Formula  Space group  System  Method  Remark  Result  experiment
MgIrGa  I4mm  +1% biaxial strain in the (001) plane  PBEsol  without LO-TO splitting  top optical phonon 323 cm-1  -
BiTeF  P3m1  -  rVV10  -  computed smallest direct gap 1.063 eV  -
SrH2PbO2BrCl  Cm  +2% uniaxial strain along [100]  HSE06  -  computed band gap 4.37 eV  -
Sr2AlVO6  Fm-3m  -  AM05  -  computed smallest direct gap 1.385 eV  -
SnSe2O6  P2_1/c  -2.4% biaxial strain in the (100) plane  PBEsol  -  energy relative to the unstrained cell 2.649 meV/atom; mean in-plane stress, positive in tension -1.154 GPa  -
Na2SrPbI6  R3  -  PET-OMat-S (machine-learned potential)  -  elastic constant C44 6.76 GPa; Poisson's ratio (Hill average) 0.328; longitudinal speed of sound in a polycrystal 2.258 km/s; transverse speed of sound in a polycrystal 1.141 km/s; elastic Debye temperature 108.5 K  -
D03 Fe3Si  -  -  r2SCAN  -  lowest optical phonon at the zone centre (negative if imaginary) 238.3 cm⁻¹  -
CdI2-type SiS2  P-3m1  -0.5% uniaxial strain along [11-20]  HSE06+D3  without LO-TO splitting  top optical phonon 598 cm-1  unstrained SiS2 (bulk chain structure of edge-sharing tetrahedra, Ibam): highest zone-centre phonon 630 cm⁻¹ (Raman)
PtAu  P4/nmm  2 + 2 superlattice  HSE06  -  computed band gap 0.00 eV  Au0.5Pt0.5 (alloy): band gap 0 eV (metallic, no gap)
MgBeZnSe3  P3m1  +2.4% shear strain between [1-100] and [0001]  r2SCAN  -  mean distance to the nearest neighbour 2.364 Å; shortest distance from Mg to its first shell of neighbours 2.497 Å; longest distance from Mg to its first shell of neighbours 2.561 Å  -
Ti4Si2CN  P-3m1  -  HISS  -  lowest optical phonon at the zone centre (negative if imaginary) 129.6 cm⁻¹  -
HfSn2S5Se  P3m1  on the lattice of HfTi2S5Se  r2SCAN+D3(BJ)  without LO-TO splitting  top optical phonon 394 cm-1  -
LaIrGa3  I4mm  -  N12  without LO-TO splitting  top optical phonon 239 cm-1  -
Rb2LiBi  Cmcm  +2% biaxial strain in the (001) plane  HSE06  without LO-TO splitting  top optical phonon 403 cm-1  -
InGa2Al3As6  P3m1  +3% biaxial strain in the (0001) plane  GFN1-xTB (tight binding)  without LO-TO splitting  top optical phonon 343 cm-1  -
CaPdSi  P4/nmm  -  PBEsol  -  volume 19.9 Å³/atom  -